{"formula": "Ti3Al", "sg": "P63/mmc", "xc": "TPSS", "E_f [eV/atom]": -0.3, "measured": "formation enthalpy = -100 kJ/mol"}
{"formula": "rhombohedral Sr4Te3", "sg": "#166", "case": "uniaxial strain ∥ [11-20]: +1%", "xc": "PBEsol", "volume per atom [Å³/atom]": 40}
{"formula": "tetragonal MoPt2Zn", "sg": "#123", "case": "using the MoRh2Zn cell parameters", "xc": "PBEsol", "remark": "without LO-TO splitting", "highest optical phonon frequency at Γ [1/cm]": 256}
{"formula": "α-copper indium diselenide", "xc": "HSE06", "computed minimum direct band gap [eV]": 0.850, "measured": "band gap = 1.04 eV (chalcopyrite, single crystal, 300 K, spectroscopic ellipsometry)"}